- CdSn2O2I2 (space group C2/m, No. 12), lattice fixed to that of CdSn2O2Br2: DD-r2SCANH computed direct gap E_g,dir 2.497 eV
- C2H5N3O3 (space group Cc), at 4 GPa: vdW-DF3-opt1 computed electronic band gap 3.1 eV
- Nb4W2CoNi (space group R-3m, No. 166), biaxially strained by -1% in the (0001) plane: DFT-LDA net spin moment 0.1 μ_B/atom
- SrMgS2 (space group Pmmn, No. 59): GGA-PBEsol formation energy -1.7 eV/atom
- ScPd3B (space group Pm-3m, No. 221): r2SCAN meta-GGA mean atomic volume 15 Å³ per atom
- Mn2FePtNi8 (space group Cm, No. 8), biaxially strained by +1.6% in the (100) plane: GGA-PBEsol net spin moment 1.2 μ_B/atom
- Pd3Zn2In (space group P4/mmm, No. 123), -3.6% [100] uniaxial strain: r2SCAN meta-GGA unit cell dimension c 9.858 Å, density ρ 10.34 g/cc, average nearest-neighbor distance 2.671 Å, minimum first-shell distance around Pd 2.633 Å, maximum distance from Pd to its first-shell neighbors 3.146 Å, mean transverse strain ε_trans 1.723 %
- Mg2CdSnSe4 (space group Fmmm, No. 69): r2SCAN meta-GGA density ρ 5.382 g/cc, average nearest-neighbor distance 2.781 Å, a-axis lattice constant 7.974 Å, unit-cell parameter b 11.46 Å, unit cell dimension c 16.09 Å
- Li2CN2 (space group I4/mmm), +0.5% biaxial strain in the (001) plane: GGA-PBEsol mean atomic volume 12 Å³ per atom; vs experimental value: unstrained Li2CN2 (I4/mmm): volume = 11.78 Å³/atom (diffraction)
- Ti4IrNiAl6 (space group Imm2, No. 44): OFR2 density of states within about 0.4 eV of the Fermi energy 0.677 states/eV per atom
- ordered Mg0.5Zn0.5O (space group C2/m, No. 12): SevenNet-0 (machine-learned potential) formation energy -2.0 eV/atom
- Hf3SnSi (space group Cmmm, No. 65): GGA-PBEsol (remark: doubtful) mean atomic volume 20 Å³ per atom